Calculated properties

BrNO (Pnma) by an optimally tuned hybrid (PBE-based, with a spin-orbit correction) -> min. direct gap minus Eg (optimally tuned hybrid DFT) 0.00 eV
AgFe2O4Rb (P6322) by r²SCAN+U -> average volume per atom 16 Å³/atom
Mn5NiO12Y2 (Immm) by r2SCAN -> magnetization M 0.0 μB per atom
LiN3 (C2/m) by r²SCAN+rVV10 -> compression modulus 43 GPa; vs experiment: bulk modulus = 19.1 GPa (equation of state)
In2Mn2O7 (Fd-3m) by r²SCAN+U -> largest site-resolved magnetic moment 2.68 Bohr magnetons, magnetization 0.61 T
CrRe2O6 (P42/mnm) by r2SCAN -> magnetization M 0.0 μB per atom
CoLa2O6Re (P21/c) by r2SCAN -> theoretical energy band gap 0.8 eV
CaGe2Pt2 (P4/nmm) by r2SCAN -> magnetization M 0.0 μB per atom
NaCo(CO3)2 (R3) by r2SCAN -> theoretical energy band gap 2.2 eV
PbBiFeSe4 (Imm2) by r2SCAN -> mass density 6.90 g/cm³, atomization energy per atom 3.25 eV/atom
NaAl3Sb2Se2 (P-4m2) by r²SCAN+rVV10 -> mass density 3.73 g/cm³, signed distance to the hull of all other phases (positive above) 79 meV per atom, atomization energy per atom 3.57 eV/atom
Zr3Pt2Al (Fd-3m) by r2SCAN (remark: the magnetic order is undecided) -> magnetization M 0.2 μB per atom
F2I2Ti (R3) by r²SCAN+rVV10 -> average volume per atom 27 Å³/atom
Rb2CrHf2O6 (C2/m) by r2SCAN -> E_form -2.8 eV/atom
M'-YTaO4 (P2/c) by HSE06 -> theoretical Eg^dir 6.15 eV, mass density 7.53 g/cm³; vs experiment: YTaO4 (C2/c): optical gap = 5.0 eV (single crystal, absorption edge from Tauc plots of polarized transmittance); YTaO4 (M' monoclinic, P2/c): density = 7.55 g/cm³ (lightly doped phosphor)
BaH3Na (Pm-3m) by HSE06 -> theoretical energy band gap 3.1 eV
CdCl2-type NiCl2 (R-3m) by r²SCAN+rVV10 -> E_form -1.1 eV/atom; vs experiment: formation enthalpy = -1.055 eV/atom (CdCl2 type)
O7Rb2SrTa2 (I4/mmm) by HSE06 -> theoretical energy band gap 3.6 eV
Cl4PtTl2 (P4/mmm) by r²SCAN+rVV10 -> magnetization M 0.0 μB per atom
Al4CsLaSi4 (P-3m1) by r2SCAN -> average volume per atom 24 Å³/atom
Hf3N4 (Pnma) by r2SCAN -> mass density 12.19 g/cm³, signed distance to the hull of all other phases (positive above) 78 meV per atom, atomization energy per atom 7.26 eV/atom; vs experiment: Hf3N4 (cubic (c-Hf3N4), I-43d): density = 13.06 g/cm³
Ag2AsO6V (P-1) by HSE06 -> theoretical energy band gap 2.9 eV
As3HgSi5Tl (P3m1) by r²SCAN+rVV10 -> shear modulus μ 19 GPa, Young's modulus 49 GPa
As4Ba2PdZn3 (P-4m2) by r²SCAN+rVV10 -> E_form -0.8 eV/atom